First-principles data

| crystal | symmetry | case | functional | cell volume per atom [Å³ per atom] | experimental value |
|---|---|---|---|---|---|
| Fe₅GaAl₂ | P4₂/mmc, No. 131 | - | GGA-PBEsol | 11.2 | - |
| SnGe₆Se₃Te₄ | R3m, No. 160 | - | rev-vdW-DF2 | 26.1 | - |
| CaIr₂In₂ | I4/mmm, No. 139 | - | TPSS | 21.8 | - |
| SrAu₂GeS₄ | I222, No. 23 | - | GGA-PBEsol | 23.2 | - |
| Mn₂Mo₃Pt₂Ni₃ | P4/mmm, No. 123 | (110) plane strained biaxially by +2% | MACE-MPA-0 (machine-learned potential) | 14.1 | - |
| NbAg₅ | P4/mmm, No. 123 | - | MACE-MPA-0 (machine-learned potential) | 17.9 | - |
| GeSe | P6₃/mmc, No. 194 | (101̄0) plane strained biaxially by -2.4% | GGA-PBEsol | 21.2 | unstrained GeSe (Pnma): volume = 22.57 Å³/atom (diffraction) |
| Hf₂Zr₄CoSn₂ | Amm2, No. 38 | - | HSE | 21.0 | - |